DFT results

At the HSE06 level, Ga₅AlP₆ (P31m) (lattice fixed to that of Ga₅AlAs₆) shows a theoretical smallest direct gap of 1.852 eV.
According to CAM-B3LYP, Ag₃AlGa₂O₆ (C2/m) (lattice fixed to that of Na₃AlGa₂O₆) has a theoretical smallest direct gap of 5.729 eV.
At the AM05 level, TlScF₆ (R3̄) (under 20 GPa pressure) shows a theoretical smallest direct gap of 4.326 eV.
At the r2SCAN+D3(BJ) level, double perovskite Ba₂YSbO₆ shows a theoretical smallest direct gap of 4.864 eV.
At the AM05 level, magnesium orthosilicate (I4̄2d) shows a theoretical smallest direct gap of 4.882 eV. In experiments on Mg2SiO4 (forsterite, Pnma), the band gap is 8.8 eV (298 K, approximate value).
At the PBEsol level, ordered ZnGa₁.₅Al₀.₅O₄ (R3̄m) shows a theoretical smallest direct gap of 2.945 eV.
At the PBEsol level, In₂S₂Se (Immm) shows a theoretical smallest direct gap of 0.561 eV.
At the DD-RSH-CAM level, ordered Zn₀.₅Hg₀.₅O (R3̄m) shows a theoretical smallest direct gap of 3.186 eV.
According to r2SCANh, Li₂ZnPbO₄ (I4̄2m) has a theoretical smallest direct gap of 2.100 eV.
According to HSE06, Y2AlInO6 (Cm) has a theoretical smallest direct gap of 4.381 eV.
At the M06-SX level, LuScTa₂O₈ (I4̄m2) shows a theoretical smallest direct gap of 6.279 eV.
At the M06-HF level, ordered Mg₀.₂₅Cd₀.₂₅Hg₀.₅Se (Cm) shows a theoretical smallest direct gap of 5.571 eV.
At the LDA level, FeAsTe (P2₁/c) (-3% [010] uniaxial strain) shows a theoretical smallest direct gap of 0.788 eV.
According to HISS, α-boron (R3̄m) (-2.4% (0001) biaxial strain) has a theoretical smallest direct gap of 2.154 eV. When B (amorphous) is measured, the smallest direct gap is 1.38 eV (film, from spectral dependence of imaginary permittivity, optical constants).
According to DD-RSH-CAM, ordered BeS₀.₅Te₀.₅ (I4̄2d) (+1.2% (001) biaxial strain) has a theoretical smallest direct gap of 3.187 eV.
At the r2SCAN+D3(BJ)-ATM level, RbSr2O6At (R-3) shows a theoretical smallest direct gap of 2.220 eV.
At the r2SCAN+D3(BJ) level, PoCl (C2/m) (+2.25% (001) biaxial strain) shows a theoretical smallest direct gap of 0.623 eV.
At the DD-RSH-CAM level, LiScSSe (P3m1) shows a theoretical smallest direct gap of 3.928 eV.
At the PBE0-1/3 level, tetragonal lead titanate (P4mm) shows a theoretical smallest direct gap of 5.253 eV.
According to LDA, ordered YSc₀.₅In₀.₅N₂ (I4/mmm) has a theoretical smallest direct gap of 0.548 eV.
At the HSE06 level, tetragonal PdO (P42/mmc) (+3% uniaxial strain along [001]) shows a theoretical smallest direct gap of 0.827 eV, an energy relative to the unstrained cell of 8.832 meV/atom and a uniaxial stress, positive in tension of 7.553 GPa. In the lab, unstrained PdO (P42/mmc) shows a band gap of 1.0 eV.
According to LC-ωPBE, CsLaSeTe (R3m) has a theoretical smallest direct gap of 7.476 eV.
At the HSE06 level, Rb₂OsO₂F₄ (C2/m) (shear strain of +1.5% between the [010] and [100] directions) shows a theoretical smallest direct gap of 3.181 eV.
According to HSE06, SnHfS₂Se₂ (P3m1) (lattice fixed to that of SnPtS₂Se₂) has a theoretical smallest direct gap of 1.938 eV.
According to PBE0, Hf₂TiSiC₄ (P3m1) (under 4 GPa pressure) has a theoretical smallest direct gap of 2.461 eV.
According to PBEsol, MgHfN₂ (R3̄m) (-1.5% [0001] uniaxial strain) has a theoretical smallest direct gap of 2.325 eV.
At the PBE0 level, BaMgBiF (P4/nmm) ((001) in-plane biaxial strain of +2%, no out-of-plane cell relaxation) shows a theoretical smallest direct gap of 2.213 eV. Experiment gives unstrained BaMgBiF (LaOAgS-type (1111) tetragonal, P4/nmm) a band gap of 0.9 eV (powder, diffuse reflectance).
According to PBEsol, OsAsSe (P21/c) has a theoretical smallest direct gap of 1.302 eV.
According to sX-LDA, barium sulfide (R3m) has a theoretical smallest direct gap of 2.988 eV. Measurements on BaS (NaCl type, Fm-3m) find a smallest direct gap of 3.94 eV (single crystal, 2 K, direct gap at X point).
At the r2SCANh level, Cu₂CdSnTe₄ (I4̄2m) shows a theoretical smallest direct gap of 0.710 eV.
According to HSE06, Lu2C3N6 (R32) (+2.25% biaxial strain in the (10-10) plane) has a theoretical smallest direct gap of 4.882 eV.
At the PBEsol level, LiScS₂ (P3̄m1) shows a theoretical smallest direct gap of 2.186 eV.